First-principles data

## halite (sodium chloride)
DFT (PBEsol) results
volume per atom: 22 Å³ per atom
expt.: volume 22.19 Å³/atom (diffraction)

## Fe5Co2Ni3 in P2/m
DFT (PBE) results
total magnetic moment per atom: 1.7 Bohr magnetons per atom

## Ba3ZrPb2O9 in P4/mmm
DFT (PBE) results
remark: doubtful
DOS within ~0.4 eV of E_F: 0.073 states/eV per atom

## YScSb4 in Amm2
optB88-vdW results
DOS within ~0.2 eV of E_F: 0.530 states/eV per atom

## rutile-type tungsten dioxide
WC results
DOS within ~0.2 eV of E_F: 0.253 states/eV per atom

## Mn3Co4 in R-3m, (0001)-plane biaxial strain: -3%
MEAM (force field) results
elastic strain energy: 21.53 meV atom⁻¹
direction-averaged in-plane stress σ_ip (positive for tension): -10.69 GPa

## Ba2NbSnO6 in P4/mmm
LAK results
remark: doubtful
DOS within ~0.2 eV of E_F: 0.191 states/eV per atom

## CuSn3O4 in P4mm
rev-vdW-DF2 results
ρ: 5.994 g/cm³
average nearest-neighbor distance: 2.136 Å
cell parameter a: 3.844 Å
cell length c: 9.065 Å
average distance from the Cu site to its 4 nearest neighbors: 1.955 Å

## PdPtGeSi in Pmn21, lattice parameters set to PdNiGeSi values
DFT (PBE) results
average nearest-neighbor distance: 2.450 Å
average distance from the Pt site to its 10 nearest neighbors: 2.648 Å

## ordered PtNiGe0.5Si1.5 in Pm
PET-OMat-S (machine-learned potential) results
remark: without LO-TO splitting
top zone-centre optical mode: 382 cm-1

## ilmenite-type MgSnO3 in R-3, at 5 GPa
HSE06@PBE results
theoretical min. direct gap: 4.884 eV

## MoCrSi2 in P21
CHGNet 0.3.0 (machine-learned potential) results
volume per atom: 13 Å³ per atom

## platinum diselenide, two-dimensional (2D) nanosheet, uniaxially strained in-plane by +1%, normal to a shortest lattice vector, remaining dimensions unchanged
PET-OMAD-S (machine-learned potential) results
elastic strain energy: 0.671 meV atom⁻¹
2D uniaxial stress σ (positive in tension): 0.541 N/m

## SnPtS4, two-dimensional (2D) nanosheet, under an in-plane biaxial strain of +1%
DFT (PBE) results
elastic strain energy: 2.186 meV atom⁻¹
average in-plane stress (tensile positive): 0.949 N/m

## Ti3Pb in P63/mmc
DFT (PBEsol) results
ρ: 8.140 g/cm³
average nearest-neighbor distance: 2.877 Å
cell parameter a: 5.903 Å
cell length c: 4.743 Å
average distance from the Pb site to its 12 nearest neighbors: 2.953 Å

## carbon in Ia-3
DFT (PBEsol) results
conduction-band effective mass: 0.43 m₀
expt.: C (diamond, Fd-3m): electron mass 0.386 m_e (single crystal, conductivity, time-resolved cyclotron resonance)

## cubic strontium titanate, uniaxial strain ∥ [111]: +3%, transverse dimensions constant
DFT (PBE) results
average nearest-neighbor distance: 2.150 Å
smallest first-neighbour distance of oxygen: 1.991 Å
distance from oxygen to the furthest atom in its first coordination sphere: 1.991 Å

## Pt2Ge3 in Pnma, +2.4% uniaxial strain along [001]
PET-OMAD-S (machine-learned potential) results
volume per atom: 17 Å³ per atom

## tetragonal sodium borohydride in P42/nmc
HSE06@PBE results
theoretical min. direct gap: 7.450 eV

## arsenic telluride in C2/m, +1.6% [100] uniaxial strain
DFT-LDA results
remark: doubtful: the gap is so narrow that the bands may be inverted
harmonic average of the effective mass of holes over crystal directions: 0.118 m₀
expt.: unstrained As2Te3 (C2/m): hole mass 0.5 m_e

## CuPtNiGa in F-43m
DFT (PBE) results
volume per atom: 13 Å³ per atom

## InAl6PAs6 in Imm2
PET-MAD-S 1.6 (machine-learned potential) results
lowest ω_opt(Γ) (< 0 if imaginary): 48.84 cm-1

## wurtzite indium nitride in P63mc
GFN1-xTB (tight binding) results
elastic stiffness constant C44: 22.90 GPa
ν_H: 0.335
Vickers hardness (empirical model): 4.310 GPa
polycrystalline longitudinal sound velocity: 4.324 km s⁻¹
aggregate shear-wave velocity V_S: 2.156 km s⁻¹
elastic Debye temperature θ_D: 277.8 K
expt.: nanoindentation hardness 8.8 GPa (295 K, nanoindentation on the basal faces), Debye temperature 660 K (calorimetric, fit over narrow temperature range, heat capacity Debye fit); InN (P63mc): C44 55 GPa (film, grazing-incidence inelastic x-ray scattering)

## InGa2PAs2 in Imm2
PET-OMat-S (machine-learned potential) results
elastic Debye temperature θ_D: 301.3 K

## ordered In0.5Ga0.5As0.5Sb0.5 in P2221
PBE+D3 results
remark: doubtful: it includes the strain energy of another functional's geometry
ΔE relative to the Pmm2 configuration: 0.330 meV atom⁻¹

## Sc2Ge2S5 in P-3m1
DFT (r2SCAN) results
conduction-band effective mass: 0.43 m₀

## InBAs2 in P-4m2, (001)-plane biaxial strain: +4.5%
DFT (PBE) results
volume per atom: 22 Å³ per atom

## LiTaTeO6 in Imma
HSE06@PBE results
theoretical min. direct gap: 4.823 eV

## Bi3SbSe3Te3 in Pm
DFT-LDA results
volume per atom: 30 Å³ per atom

## CoCuAl4 in R-3m
SCAN results
theoretical VBM–CBM gap: 0.0 eV

## hafnium nitride in P63/mmc
optB86b-vdW results
DOS within ~0.2 eV of E_F: 0.260 states/eV per atom
avg. Fermi velocity v_F: 4.999 10⁵ m/s

## AgCo in P3m1
DFT (PBEsol) results
total magnetic moment per atom: 0.8 Bohr magnetons per atom